Computed values

## triclinic copper tungstate
r2SCAN+U results
lowest optical phonon frequency: 94 cm^-1

## MnFeB₂ (Pmc2₁)
r2SCAN meta-GGA results
magnetic moment per atom: 1.09 μ_B/atom
experimental value: MnFeB2 (alloy, Pnma): saturation moment per atom = 0.6816 μB (magnetometry)